Calculated properties

GLLB-SC gives CdBe3SSe3 (R3m, #160) a direction-averaged hole mass mh (harmonic mean) of 0.500 m_e.
PBE+D3(BJ) predicts that BiSbSe3 (Cm, #8) (remark: doubtful: the gap is so narrow that the bands may be inverted) has a direction-averaged hole mass mh (harmonic mean) of 0.377 m_e.
rSCAN gives Zn5S3SeTe (Imm2, #44) (remark: doubtful) a direction-averaged hole mass mh (harmonic mean) of 0.490 m_e.
LDA predicts that CdSn3O4 (P4mm) has a direction-averaged hole mass mh (harmonic mean) of 0.907 m_e.
PBEsol predicts that fluorite cadmium fluoride (Fm-3m, #225) (-3% axial strain in the [110] direction) (remark: doubtful) has a direction-averaged hole mass mh (harmonic mean) of 2.808 m_e.
PBE gives MgCd3Se4 (Amm2, #38) (+3% axial strain in the [100] direction) a direction-averaged hole mass mh (harmonic mean) of 0.240 m_e, a strain energy Es of 3.354 meV per atom and a tension-positive uniaxial stress of 1.250 GPa.
optB88-vdW gives Pb8S3Se5 (Pm) (+0.8% biaxial strain in the (001) plane) (remark: doubtful) a direction-averaged hole mass mh (harmonic mean) of 0.142 m_e.
PBE predicts that Y3Al2BN6 (P3m1, #156) has a direction-averaged hole mass mh (harmonic mean) of 3.434 m_e.
PBEsol+D3 gives Suzuki phase Li6MgF8 (+2% (110) biaxial strain, out-of-plane dimension fixed) (remark: doubtful) a direction-averaged hole mass mh (harmonic mean) of 3.323 m_e.
rev-vdW-DF2 predicts that WMoSe2Te2 (Cm, #8) has a direction-averaged hole mass mh (harmonic mean) of 1.491 m_e.
WC predicts that CsAu3S2 (P-3m1, #164) has a direction-averaged hole mass mh (harmonic mean) of 0.552 m_e.
PBEsol gives Ga2Al4As3Sb3 (Cm, #8) (+0.75% isotropic strain within the (100) plane) (remark: doubtful) a direction-averaged hole mass mh (harmonic mean) of 0.128 m_e.
GFN1-xTB (tight binding) predicts that 2H-tungsten diselenide (uniaxial ε_[1-100] = +2%, ε⊥ = 0) has a direction-averaged hole mass mh (harmonic mean) of 0.729 m_e, a strain energy Es of 4.089 meV per atom and a tension-positive uniaxial stress of 3.359 GPa. In experiments on WSe2 (2H (Bernal-stacked) bilayer, P63/mmc), the hole mass is 0.38 m_e (few layers, 2 layers, scanning SET compressibility).
PBE predicts that LiCr2InF8 (I422, #97) (-1.2% isotropic strain within the (001) plane) (remark: doubtful) has a direction-averaged hole mass mh (harmonic mean) of 5.385 m_e.
PBEsol predicts that InGaAl2P4 (Pm, #6) (+0.75% axial strain in the [010] direction) has a direction-averaged hole mass mh (harmonic mean) of 0.365 m_e, a strain energy Es of 0.416 meV per atom and a tension-positive uniaxial stress of 0.856 GPa.
LDA gives Hf3SnO8 (P-43m) (at 5 GPa) a direction-averaged hole mass mh (harmonic mean) of 1.524 m_e.
PBE predicts that NaYC2O6 (C2, #5) (+1.6% axial strain in the [100] direction) has a direction-averaged hole mass mh (harmonic mean) of 3.760 m_e, a strain energy Es of 0.672 meV per atom and a tension-positive uniaxial stress of 1.288 GPa.
LDA predicts that Mo3WSe8 (Pmm2, #25) (+1.5% (010) biaxial strain, out-of-plane dimension fixed) has a direction-averaged hole mass mh (harmonic mean) of 0.832 m_e.
r²SCAN gives kappa-alumina (remark: doubtful) a direction-averaged hole mass mh (harmonic mean) of 4.969 m_e.
PBEsol+D3 gives LuInGa2O6 (R3, #146) (-1.6% isotropic strain within the (0001) plane) (remark: doubtful) a direction-averaged hole mass mh (harmonic mean) of 2.190 m_e.
PBEsol gives HfTiS4 (Pc, #7) a direction-averaged hole mass mh (harmonic mean) of 0.508 m_e.
PBEsol gives Sn3GeSi2N8 (Imm2, #44) a direction-averaged hole mass mh (harmonic mean) of 0.828 m_e.
PBE gives HfZr3O8 (P-4m2, #115) (-2.4% (001) biaxial strain, out-of-plane dimension fixed) (remark: doubtful) a direction-averaged hole mass mh (harmonic mean) of 1.192 m_e.
r²SCAN gives Zn6MoWN8 (Pm, #6) (+1% isotropic strain within the (010) plane) a direction-averaged hole mass mh (harmonic mean) of 1.401 m_e, a strain energy Es of 1.932 meV per atom and an average in-plane stress (tensile positive) of 2.623 GPa.